Crystal, Symmetry, System, Functional, Remark, Result, measured
MgZnSi2O6, R3, -, PBE, -, computed max. energy gap near EF 4.673 eV; computed E_LUMO − E_HOMO 4.673 eV, -
ordered W0.5Mo0.5Se2, P-6m2, "substitutional As on the Se site (As_Se) (next to 3 W), 1 in 16", GFN1-xTB (tight binding), -, computed max. energy gap near EF 0.246 eV; computed E_LUMO − E_HOMO 0.000 eV, "W0.5Mo0.5Se2 (monolayer, P63/mmc): optical gap 1.63 eV (monolayer, 12 K, photoluminescence)"
C, Fd-3m, -, WC, -, computed max. energy gap near EF 4.060 eV; computed E_LUMO − E_HOMO 4.060 eV, "band gap 5.5 eV (diamond, bulk)"
ordered In0.4Ga0.6P0.2As0.8, Cm, -, HSE06, -, computed max. energy gap near EF 0.808 eV; computed E_LUMO − E_HOMO 0.808 eV, -
zincblende ScN, -, "substitutional Al on the Sc site (Al_Sc), 1 in 16", HSE03, -, computed max. energy gap near EF 3.303 eV; computed E_LUMO − E_HOMO 3.303 eV, undoped ScN (Fm-3m): band gap 0.9 eV
LaPtSb, F-43m, -, PBE, -, computed max. energy gap near EF 0.301 eV; computed E_LUMO − E_HOMO 0.301 eV, -
YSc2AlN4, Cm, -, r²SCAN, -, computed max. energy gap near EF 0.815 eV; computed E_LUMO − E_HOMO 0.815 eV, -
CaC2-type BaO2, -, -, PBE+D3(BJ), -, computed max. energy gap near EF 2.239 eV; computed E_LUMO − E_HOMO 2.239 eV, -
ZrO2, P-3m1, "substitutional N on the O site (N_O), 5.56% N", HSE06@PBE, -, computed max. energy gap near EF 2.521 eV; computed E_LUMO − E_HOMO 1.818 eV; net μ_spin per cell 1 μ_B; maximum local spin moment 0.260 μ_B, undoped ZrO2 (phase not stated): band gap 5.8 eV (indirect)
Ge2PBr, -, "sheet, under +2% of biaxial strain in its plane", HSE06@PBE, -, computed max. energy gap near EF 1.461 eV; computed E_LUMO − E_HOMO 1.461 eV, -
ordered Si0.25Ge0.75O2, C2, "substitutional Cl on the O site (Cl_O) (site 2 of 4), 6.25% Cl", PBE, -, computed max. energy gap near EF 1.821 eV; computed E_LUMO − E_HOMO 0.822 eV, -
B2NP, P3m1, "neutral P-on-N antisite defect (P_N), 36-atom cell", rSCAN, -, computed max. energy gap near EF 0.501 eV; computed E_LUMO − E_HOMO 0.501 eV, -
Ba2LaTaO6, R-3, "neutral vacancy on the O sublattice (V_O), 30-atom cell", HSE06, -, computed max. energy gap near EF 3.460 eV; computed E_LUMO − E_HOMO 0.922 eV, -
ordered Ge1.5Si1.5N4, P-6, "neutral interstitial N (N_i), 28-atom cell", HSE06, doubtful, computed max. energy gap near EF 2.452 eV, -
ordered Ga0.5Al0.5N, Pmc21, -, HSE06@PBE, -, computed max. energy gap near EF 4.132 eV; computed E_LUMO − E_HOMO 4.132 eV, -
ordered Ga0.75Al0.25N, Pm, "substitutional C on the N site (C_N) (site 1 of 4), 25% C", PBE, -, computed max. energy gap near EF 1.334 eV; computed E_LUMO − E_HOMO 0.000 eV, "Ga0.75Al0.25N (alloy): optical gap 4.2 eV (film, nanostructure, 10 K, approximate absorption edge, waveguide layer in GaN quantum dot heterostructure, photoluminescence excitation)"
BiSb3Se2Te4, Cm, "neutral vacancy on the Sb sublattice (V_Sb) (site 1 of 3), 30-atom cell", r²SCANh, "doubtful: the step to a band edge, which was taken from another method's bands, may not hold here", computed max. energy gap near EF 0.522 eV; computed E_LUMO − E_HOMO 0.069 eV, -
Ga5AlP3As3, P1, -, PBE0@PBE, -, computed max. energy gap near EF 2.620 eV; computed E_LUMO − E_HOMO 2.620 eV, -
LiAg3O2, Ibam, "neutral Li vacancy, 24-atom cell", PBEsol, -, computed max. energy gap near EF 0.951 eV; computed E_LUMO − E_HOMO 0.000 eV, -
In2GaAlN4, P3m1, "neutral Al-on-Ga antisite, 32-atom cell", HSE06@PBE, -, computed max. energy gap near EF 1.659 eV; computed E_LUMO − E_HOMO 1.659 eV, -
ordered InAs0.5P0.5, P3m1, -, HSE06, -, computed max. energy gap near EF 0.967 eV; computed E_LUMO − E_HOMO 0.967 eV, -
LiInO2, P4/nmm, under +1.5% of biaxial strain in the (001) plane (on the ordered crystal's own axes), PBE+D3(BJ), -, computed max. energy gap near EF 1.281 eV; computed E_LUMO − E_HOMO 1.281 eV, "unstrained LiInO2 (tetragonal, I41/amd): band gap 4.0 eV (powder, UV-vis diffuse reflectance)"
BaPbTi2O6, I4mm, "neutral Li interstitial, 30-atom cell", PBE, doubtful, computed max. energy gap near EF 1.916 eV, -
SnGeSiN4, Pm, -, HSE06, -, computed max. energy gap near EF 2.808 eV; computed E_LUMO − E_HOMO 2.808 eV, -